Simulation summary

Ir7Hg (space group #225) (constrained to the Ir7In lattice) was studied in r2SCAN meta-GGA, where its ⟨dNN⟩ equals 2.757 Å and its average distance from the Hg site to its 12 nearest neighbors equals 2.757 Å.

Within PET-OMat-S (machine-learned potential), TaNb2C (space group Cmmm) (remark: without LO-TO splitting) is found to have a maximum zone-center phonon frequency (no LO-TO splitting) of 715 cm⁻¹.

Within PBEsol+DMFT, MnPd (space group P4/mmm) (at 12 GPa) (remark: not the ground state) is found to have a largest persistent d-electron local moment in the paramagnet of 3.836 μ_B and an instantaneous d-shell moment (maximum over sites) of 3.936 μ_B.

ordered Ge0.2Si0.8C (space group #8) was studied in PET-OMat-S (machine-learned potential), where its formation energy equals -0.14 eV/atom.

PbHg3TeSe3 (space group Cm) was studied in DFT (PBEsol), where its cell volume per atom equals 29.9 Å3/atom.

Ni2Cu (space group #164) (biaxial ε∥ = -1.5%, (0001) plane) was studied in PET-OMat-S (machine-learned potential), where its cell volume per atom equals 10.8 Å3/atom.

Within DFT-LDA, FeCo5Li2 (space group #139) (-2.4% uniaxial deformation along [100]) is found to have a calculated Eg of 0.00 eV.

Within SG4, HfTa3Cr4 (space group #123) is found to have a calculated Eg of 0.00 eV.

Ba2OTe (space group #129) (biaxial ε∥ = -3%, (001) plane) was studied in DFT (PBEsol), where its electron effective mass equals 0.33 m_e.

Within HSE06 hybrid DFT, CuCd2InSe4 (space group #8) is found to have a calculated Eg of 0.69 eV. In the lab, CuCd2InSe4 (alloy, F-43m) shows a band gap of 1.05 eV.

Within DFT-LDA, Sc2O3 (space group R3m) is found to have a formation energy of -3.80 eV/atom. Experiment gives Sc2O3 (Ia-3) a formation enthalpy of -1906.7 kJ/mol, or -3.9523 eV/atom (298 K).

Within PET-OMAD-S (machine-learned potential), Y4Au3Zn (space group #123) (biaxial ε∥ = -3%, (001) plane) is found to have a strain energy per atom of 14.29 meV per atom and a direction-averaged in-plane stress σip (positive for tension) of -3.370 GPa.

Within DFT-LDA, Sr3Zn (space group #123) (biaxial ε∥ = +2%, (001) plane) is found to have a cell volume per atom of 35.2 Å3/atom.

C8H8I4 (space group #14) (+2% uniaxial deformation along [010]) was studied in r2SCAN+D3(BJ), where its cell volume per atom equals 15.5 Å3/atom.

MgZrRuRh (space group #215) was studied in AM05 (remark: doubtful: it includes the strain energy of another functional's geometry), where its ΔE relative to the F-43m configuration equals 4.149 meV per atom.

Within r2SCAN meta-GGA, HfFe2Sn3 (space group Cmmm) is found to have a calculated density of 9.196 g cm⁻³, a ⟨dNN⟩ of 2.684 Å, a cell length a of 5.820 Å, a b-axis lattice constant of 8.976 Å, a unit cell dimension c of 4.468 Å and an average distance from the Hf site to its 10 nearest neighbors of 2.801 Å.